At the PET-MAD-S 1.6 (machine-learned potential) level, CoPd3Si4 (space group Pm) (+2.4% biaxial strain in the (001) plane) shows a volume per atom of 14 Å^3/atom.
At the DFT-LDA level, ordered Ge0.375Si0.625 (space group Cm) (at 8 GPa) shows a volume per atom of 19 Å^3/atom.
According to MACE-MPA-0 (machine-learned potential), MnFe (space group P4/mmm) has a volume per atom of 11 Å^3/atom.
According to GGA-PBE, RuCoNiSi6 (space group P3m1) has a volume per atom of 14 Å^3/atom.
At the r²SCAN level, Ta6CN2 (space group P312) (+0.8% biaxial strain in the (10-10) plane) shows a volume per atom of 14 Å^3/atom.
According to GGA-PBEsol, Ta3NbN4O4 (space group Cm) (+3% biaxial strain in the (001) plane) has a volume per atom of 14 Å^3/atom.
According to GGA-PBEsol, KInSn2O6 (space group P4/mmm) (at 5 GPa) has a volume per atom of 13 Å^3/atom.
At the PET-OMAD-S (machine-learned potential) level, Ge2Si (space group P3m1) shows a volume per atom of 22 Å^3/atom.
According to rigid-ion Morse (force field), sillimanite (Al2SiO5) (-0.8% biaxial strain in the (100) plane) has a volume per atom of 10 Å^3/atom. When unstrained Al2SiO5 (Pnma) is measured, the volume is 10.35 Å³/atom (diffraction).
According to SevenNet-0 (machine-learned potential), beta-NiAl has a volume per atom of 12 Å^3/atom. Measurements on NiAl (Pm-3m) find a volume of 11.96 Å³/atom (diffraction).
According to GFN1-xTB (tight binding), ordered Si2.5Ge0.5N4 (space group Pm) (+4.5% biaxial strain in the (001) plane) has a volume per atom of 12 Å^3/atom.
According to MACE-MPA-0 (machine-learned potential), PtCuAl (space group P3m1) has a volume per atom of 14 Å^3/atom.
According to PET-OMAD-S (machine-learned potential), In3AlAsSb3 (space group Pmm2) has a volume per atom of 32 Å^3/atom.
At the MACE-MPA-0 (machine-learned potential) level, Al3As2Sb (space group Imm2) (+1% uniaxial strain along [010]) shows a volume per atom of 25 Å^3/atom.
According to PET-MAD-S 1.6 (machine-learned potential), Zn10SSe8Te (space group Cm) has a volume per atom of 23 Å^3/atom.
At the rev-vdW-DF2 level, HfSn3Te8 (space group P-3m1) shows a volume per atom of 33 Å^3/atom.
According to PET-MAD-S 1.6 (machine-learned potential), Ag2Te (space group F-43m) has a volume per atom of 24 Å^3/atom. Experiment gives Ag2Te (P21/c) a volume of 22.58 Å³/atom (295 K, diffraction).
At the CHGNet 0.3.0 (machine-learned potential) level, NbAs (space group I4_1md) (-2.4% biaxial strain in the (001) plane) shows a volume per atom of 18 Å^3/atom. When unstrained NbAs (I41md) is measured, the volume is 17.39 Å³/atom (diffraction).
At the GGA-PBEsol level, Be (space group P63/mmc) (at 16 GPa) shows a volume per atom of 7 Å^3/atom. When Be (P63/mmc) at ambient pressure is measured, the volume is 8.11 Å³/atom (diffraction).
According to GGA-PBEsol, NdIr3B2 (space group P6/mmm) has a volume per atom of 13 Å^3/atom.
At the MACE-MPA-0 (machine-learned potential) level, Ti3AlO6 (space group R3) shows a volume per atom of 10 Å^3/atom.
At the r²SCAN level, AgSbSe2 (space group P4/mmm) (+0.75% uniaxial strain along [110]) shows a volume per atom of 24 Å^3/atom.
At the GGA-PBEsol level, Hf2Ti3N5 (space group R-3m) shows a volume per atom of 10 Å^3/atom.
At the PW91 level, Ag5InSnSb (space group Pmm2) shows a volume per atom of 21 Å^3/atom.